We ran HSE06@PBE on GaAl2PAs2 (Imm2) and found that its calculated minimum direct band gap is 2.293 eV. We ran DFT-PBE on Rb2PtC2 (P-3m1) (remark: doubtful) and found that its ε_∞ (isotropic average) is 7.739 and its directionally averaged long-wavelength refractive index is 2.782. We ran DFT (LDA) on tetragonal Hg4 S1 Se1 Te2 (#123) and found that its average volume per atom is 24.3 Å3/atom. When SnGeO4 (Cmmm) (on the lattice of TiGeO4) is calculated with DFT-PBEsol, the calculated electronic band gap is 2.00 eV. We ran DFT-r2SCAN on monoclinic Nb1 O4 Y1 (#4) and found that its calculated electronic band gap is 3.14 eV. Experimentally, Nb1 O4 Y1 (C2/c) has an optical gap of 4.3 eV (luminescence excitation spectrum). We ran DFT-PBEsol on monoclinic Br3 Na4 Sb3 (#8) and found that its average volume per atom is 33.3 Å3/atom. We ran vdW-DF-cx on rhombohedral Co9 Ta2 W1 (#160) and found that its formation energy from the elements is -0.25 eV/atom. When zinc-blende InP (F-43m) (-0.5% uniaxial strain along [110]) is calculated with GFN1-xTB (tight binding), the average volume per atom is 26.6 Å3/atom. Experimentally, unstrained InP (F-43m) has a volume of 25.03 Å³/atom (diffraction). When rock-salt NaCl (Fm-3m) (on the lattice of AgCl) is calculated with revPBE, the Voigt–Reuss–Hill shear modulus is 14.51 GPa, the modulus of elasticity (Hill average) is 36.54 GPa, the second-order elastic constant C11 is 50.12 GPa, the second-order elastic constant C12 is 12.87 GPa and the second-order elastic constant C44 is 12.27 GPa. When unstrained NaCl (Fm-3m) is measured, the C11 is 48.7 GPa (single crystal, 298 K, adiabatic) and the C12 is 12.4 GPa (single crystal, 298 K, adiabatic). When unstrained NaCl (halite, Fm-3m) is measured, the shear modulus is 14.7 GPa (298 K). When unstrained NaCl (rock salt, Fm-3m) is measured, the Young's modulus is 40 GPa. When unstrained NaCl (rock-salt, Fm-3m) is measured, the C44 is 12.6 GPa (single crystal, 293 K). We ran DFT (LDA) on orthorhombic B3 N4 Sc1 (#25) (at the lattice parameters of AlB3N4) and found that its electronic density of states near the Fermi level (within about 0.2 eV) is 0.241 states/eV per atom. When cubic Cl6 Hf1 Rb2 (#225) (at the lattice parameters of Cs2HfCl6) is calculated with DFT-PBE, the mean nearest-neighbour (NN) spacing is 2.762 Å and the average of the 12 shortest interatomic distances from the Rb site is 3.798 Å. When tetragonal Ge1 Si14 Sn1 (#111) is calculated with DFT-PBE, the softest optical mode frequency at q = 0 (negative if unstable) is 85.67 1/cm. When trigonal Hf1 Pt1 Se6 Sn1 (#156) (uniaxial strain ε = +2% along [1-100]) is calculated with HSEsol (remark: doubtful: the step to a band edge, which was taken from another method's bands, may not hold here), the calculated electronic band gap is 0.17 eV. We ran DFT-PBEsol on monoclinic Al1 Lu3 O6 (#6) and found that its calculated minimum direct band gap is 2.018 eV. When NaLa2FeO6 (R-3) is calculated with LAK, the max. atomic spin moment m_s is 2.691 Bohr magnetons. We ran DFT-PBEsol on a two-dimensional crystal of In5 Sb1 Se9 (remark: doubtful) and found that its ionization potential is 5.56 eV. We ran Buckingham (force field) on rutile TiO2 (#136) ((001)-plane biaxial strain: +1.5%) (remark: without LO-TO splitting) and found that its highest phonon wavenumber at q = 0 (without LO–TO splitting) is 827 1/cm. In the lab, unstrained TiO2 (P42/mnm) shows a highest zone-centre phonon of 828 cm⁻¹ (300 K, polarised Raman). We ran SevenNet-0 (machine-learned potential) on Cs3YbF6 (Fm-3m) (remark: doubtful: the cell is unstable against strain in DFT) and found that its bulk modulus is 25 GPa. When cubic Al1 Os2 V1 (#225) is calculated with DFT-PBE, the electronic density of states near the Fermi level (within about 0.2 eV) is 0.259 states/eV per atom and the average Fermi velocity is 3.742 10⁵ m/s. When trigonal Fe1 Mn1 Ni1 Pd1 (#156) is calculated with DFT-PBEsol, the ρλ perpendicular to the c-axis is 4.881 10⁻¹⁶ Ω m² and the ρλ product along [001] is 10.60 10⁻¹⁶ Ω m². We ran SevenNet-0 (machine-learned potential) on rhombohedral Nb1 Sc2 Se6 Ta1 (#146) (ε_biax = +3% in the (0001) plane, all other strains zero) and found that its E_strain is 15.96 meV atom⁻¹ and its mean in-plane stress σ_∥ (positive = tensile) is 3.429 GPa. When tetragonal Ba2 Fe1 Nb1 O6 (#123) (33% unlike-species pairs, P4/mmm ordering) is calculated with revTPSS (remark: not the ground state), the net magnetic moment μ is 0.44 μ_B/atom. When tetragonal Hf2 O7 Pb3 (#139) is calculated with LAK, the harmonic mean of the directional hole effective masses is 0.597 m0. We ran DFT-r2SCAN on cubic CsPbBr3 (Pm-3m) and found that its average volume per atom is 41.8 Å3/atom. Experimentally, it has a volume of 40.45 Å³/atom (diffraction). We ran revPBE on orthorhombic C1 N1 Ta1 V1 (#25) (under an applied pressure of 4 GPa) and found that its average volume per atom is 10.2 Å3/atom. We ran PBE+D3(BJ) on 2H-WSe2 ((0001)-plane biaxial strain: +2.4%) and found that its E_strain is 15.61 meV atom⁻¹ and its mean in-plane stress σ_∥ (positive = tensile) is 5.112 GPa. We ran rev-vdW-DF2 on rhombohedral Ga2 Ge3 Te6 (#160) and found that its average volume per atom is 27.3 Å3/atom. We ran DFT-PBE on tetragonal O9 Pb3 Ti2 Zr1 (#99) ((001)-plane biaxial strain: +1.5%) and found that its lattice parameter along the a axis is 3.983 Å, its unit-cell parameter c is 13.33 Å, its density ρ is 7.483 g/cm³, its mean nearest-neighbour (NN) spacing is 2.048 Å, its shortest Zr–X distance (X in the first shell) is 1.945 Å and its first-shell Zr bond distance (max.) is 2.076 Å. When CaIn2Si2 (P4mm) (+3% biaxial strain in the (001) plane, other dimensions held) is calculated with DFT-PBE (remark: doubtful), the electronic density of states near the Fermi level (within about 0.2 eV) is 0.202 states/eV per atom. When monoclinic S1 Se1 Te2 Zn4 (#8) is calculated with HSE06@PBE, the calculated electronic band gap is 1.28 eV. When monoclinic P2 Se3 (#14) (uniaxial strain ε = -1.2% along [100]) is calculated with PBE+D3(BJ), the average volume per atom is 24.2 Å3/atom. When tetragonal Nb1 Ru4 Ta3 (#139) (under an applied pressure of 12 GPa) is calculated with DFT-PBE, the electronic density of states near the Fermi level (within about 0.2 eV) is 0.849 states/eV per atom.